DFT (PBE) predicts that antifluorite K2Se in Fm-3m has a lattice constant a of 7.746 Å. As measured, it has a = 7.692 Å (antifluorite).
HSEsol gives RbAg₂SbS₄ in #154 a lattice constant a of 6.605 Å and a lattice constant c of 16.555 Å. In experiments on it, a = 6.63, c = 16.7 Å (crystal structure determination).
DFT (PBE) gives Li₂MoO₃(TeO₃) in #14 a lattice constant a of 5.415 Å, a lattice constant b of 13.397 Å, a lattice constant c of 8.532 Å and a cell angle β of 124.63 degrees.
revPBE gives Ba₃V₄O₁₃ in #15 (remark: it relaxed far from the starting structure) a lattice constant a of 15.839 Å, a lattice constant b of 9.374 Å, a lattice constant c of 10.500 Å and a cell angle β of 108.48 degrees. Measurements on it find a = 16.107, b = 8.949, c = 10.171 Å (powder XRD, on the paper's own axes).
revPBE+D3 gives zinc arsenide in #137 a lattice constant a of 8.236 Å and a lattice constant c of 11.588 Å. Experimentally, it has a = 8.316, c = 11.76 Å (Zn3P2 type).
r2SCAN+U predicts that kagome-staircase nickel orthovanadate has a lattice constant a of 5.920 Å, a lattice constant b of 11.402 Å and a lattice constant c of 8.238 Å. In experiments on it, a = 5.936, b = 11.42, c = 8.24 Å (diffraction, on the paper's own axes).
PBE0 predicts that Re2O7 in P212121 (remark: it relaxed far from the starting structure) has a lattice constant a of 5.535 Å, a lattice constant b of 12.926 Å and a lattice constant c of 16.399 Å. In the lab, it shows a = 5.448, b = 12.508, c = 15.196 Å (diffraction, on the paper's own axes).
r2SCANh predicts that Li₂In₂SiS₆ in #9 has a lattice constant a of 12.155 Å, a lattice constant b of 7.069 Å, a lattice constant c of 12.132 Å and a cell angle β of 110.04 degrees. As measured, it has a = 12.074, b = 7.022, c = 12.08 Å (single crystal, 296 K, single-crystal diffraction, on the paper's own axes).
r2SCAN+D4 predicts that Tl4Ta2S11 in P-1 has a lattice constant a of 7.859 Å, a lattice constant b of 8.927 Å, a lattice constant c of 13.357 Å, a cell angle α of 72.57 degrees, a cell angle β of 88.63 degrees and a cell angle γ of 85.68 degrees.
rev-vdW-DF2 gives H4B2O4 in P21/c a lattice constant a of 7.308 Å, a lattice constant b of 7.636 Å, a lattice constant c of 6.996 Å and a cell angle β of 115.51 degrees.
DFT (PBEsol) gives orthorhombic yttrium fluoride a lattice constant a of 6.355 Å, a lattice constant b of 6.833 Å and a lattice constant c of 4.349 Å. In experiments on it, a = 6.354, b = 6.854, c = 4.395 Å (diffraction, on the paper's own axes).
optB86b-vdW gives SmPd₂Al₃ in #191 a lattice constant a of 5.404 Å and a lattice constant c of 4.219 Å. When it is measured, a = 5.397, c = 4.199 Å (single crystal, 20 K, single-crystal neutron diffraction).
DFT (PBEsol) gives gallium antimonide-I a lattice constant a of 6.111 Å. When it is measured, a = 6.094 Å (300 K).
OFR2 predicts that rutile FeF2 in P42/mnm has a lattice constant a of 4.620 Å and a lattice constant c of 3.331 Å. As measured, it has a = 4.67, c = 3.3 Å (rutile type).
LAK predicts that 2-MnP4 in P-1 has a lattice constant a of 5.138 Å, a lattice constant b of 5.878 Å, a lattice constant c of 5.907 Å, a cell angle α of 107.29 degrees, a cell angle β of 115.83 degrees and a cell angle γ of 93.51 degrees. In experiments on it, a = 5.861, b = 5.104, c = 5.836 Å (diffraction, on the paper's own axes).
optB88-vdW predicts that buetschliite (K₂Ca(CO₃)₂) has a lattice constant a of 5.401 Å and a lattice constant c of 17.817 Å. Measurements on K2Ca(CO3)2 (R-3m) find a = 5.38, c = 18.12 Å (bütschliite).
HSEsol gives cotunnite-type barium bromide a lattice constant a of 8.185 Å, a lattice constant b of 4.924 Å and a lattice constant c of 9.832 Å. As measured, it has a = 8.276, b = 4.956, c = 9.919 Å (diffraction, on the paper's own axes).
r2SCAN meta-GGA gives TiAl3-type TaPd₃ a lattice constant a of 3.902 Å and a lattice constant c of 8.021 Å. Experimentally, it has a = 3.89 Å (TiAl3 type (DO22)).
revTPSS predicts that B19 TiPt in Pmma has a lattice constant a of 4.582 Å, a lattice constant b of 2.746 Å and a lattice constant c of 4.827 Å. In experiments on TiPt (Pmma), a = 4.55 Å (powder, X-ray diffraction, on the paper's own axes).
BLYP gives LuNiSi₃ in #65 a lattice constant a of 3.971 Å, a lattice constant b of 21.032 Å and a lattice constant c of 3.989 Å.
HSEsol gives B2 thallium bromide a lattice constant a of 3.932 Å. In the lab, it shows a = 3.97 Å (CsCl type, 298 K).
r2SCAN+D4 gives ottemannite tin sesquisulfide a lattice constant a of 9.013 Å, a lattice constant b of 3.764 Å and a lattice constant c of 14.313 Å. As measured, Sn2S3 (Pnma) has a = 8.878, b = 3.751, c = 14.02 Å (diffraction, on the paper's own axes).
HSE06 hybrid DFT predicts that BGSe in #7 has a lattice constant a of 7.677 Å, a lattice constant b of 6.583 Å, a lattice constant c of 14.968 Å and a cell angle β of 120.73 degrees. In experiments on it, a = 7.625, b = 6.511, c = 14.702 Å (X-ray diffraction, on the paper's own axes).
HSE06+D3 gives X2-yttrium orthosilicate a lattice constant a of 14.318 Å, a lattice constant b of 6.670 Å, a lattice constant c of 10.318 Å and a cell angle β of 122.20 degrees. When Y2SiO5 (C2/c) is measured, a = 14.406, b = 6.728, c = 10.421 Å (diffraction, on the paper's own axes).
optB86b-vdW predicts that Hg₃AsS₄Br in #186 has a lattice constant a of 7.516 Å and a lattice constant c of 9.261 Å. Experiment gives Hg3AsS4Br (P63mc) a = 7.43, c = 9.364 Å (hexagonal).
r2SCANh predicts that C15 LaIr₂ has a lattice constant a of 7.683 Å. Experimentally, it has a = 7.686 Å (C15 Cu2Mg type).
DFT (PBEsol) gives lithium thiogallate in #33 a lattice constant a of 6.507 Å, a lattice constant b of 7.837 Å and a lattice constant c of 6.216 Å. As measured, it has a = 6.516, b = 7.864, c = 6.221 Å (powder X-ray diffraction, on the paper's own axes).
optB88-vdW gives ulexite (NaCaB₅O₆(OH)₆·5H₂O) a lattice constant a of 6.608 Å, a lattice constant b of 8.712 Å, a lattice constant c of 12.784 Å, a cell angle α of 105.34 degrees, a cell angle β of 90.54 degrees and a cell angle γ of 108.25 degrees.
HSEsol predicts that SrMgSnSe₄ in #43 has a lattice constant a of 21.649 Å, a lattice constant b of 21.828 Å and a lattice constant c of 13.335 Å. In experiments on it, a = 21.76, b = 21.858, c = 13.406 Å (293 K, diffraction, on the paper's own axes).
vdW-DF2 gives orthorhombic heptachromium tricarbide a lattice constant a of 4.620 Å, a lattice constant b of 6.970 Å and a lattice constant c of 12.338 Å. When it is measured, a = 4.526, b = 7.01, c = 12.142 Å (diffraction, on the paper's own axes).
r2SCAN+D3 predicts that antigorite (Mg₄₈Si₃₄O₈₅(OH)₆₂) has a lattice constant a of 7.190 Å, a lattice constant b of 9.204 Å, a lattice constant c of 43.235 Å and a cell angle β of 91.16 degrees.
rev-vdW-DF2 predicts that Al₂SiO₄(OH)₂ in #62 has a lattice constant a of 9.015 Å, a lattice constant b of 8.575 Å and a lattice constant c of 4.687 Å.